{"formula": "tetragonal ordered Hf0.5Zr0.5GeO4", "sg": "I-4, #82", "case": "neutral vacant germanium site (Va_Ge) (site 1 of 2), 24-atom cell", "xc": "PBE0@PBE", "calculated maximum bandgap in the neighbourhood of the Fermi energy [eV]": 3.396, "calculated HOMO-LUMO energy gap ΔE_HL [eV]": 2.657, "net spin magnetisation per cell [μB]": 4, "highest spin magnetic moment among all atomic sites [μB]": 0.427}
{"formula": "tetragonal ReNCl4", "sg": "I4, #79", "case": "molybdenum replacing rhenium (Mo_Re), 1 in 4", "xc": "rev-vdW-DF2", "calculated maximum bandgap in the neighbourhood of the Fermi energy [eV]": 0.733, "calculated HOMO-LUMO energy gap ΔE_HL [eV]": 0.000}
{"formula": "wurtzite CdTe", "case": "neutral vacant cadmium site (Va_Cd), 36-atom cell", "lab value": "CdTe (P63mc): band gap = 1.47 eV (film, UV-Vis absorption)", "xc": "HSE06 hybrid DFT", "calculated maximum bandgap in the neighbourhood of the Fermi energy [eV]": 1.367, "calculated HOMO-LUMO energy gap ΔE_HL [eV]": 0.000, "net spin magnetisation per cell [μB]": 2, "highest spin magnetic moment among all atomic sites [μB]": 0.168}
{"formula": "K3ZnH5", "sg": "I4/mcm", "case": "neutral Zn vacancy, 36-atom cell", "xc": "DFT (PBEsol)", "calculated maximum bandgap in the neighbourhood of the Fermi energy [eV]": 2.263, "calculated HOMO-LUMO energy gap ΔE_HL [eV]": 0.646}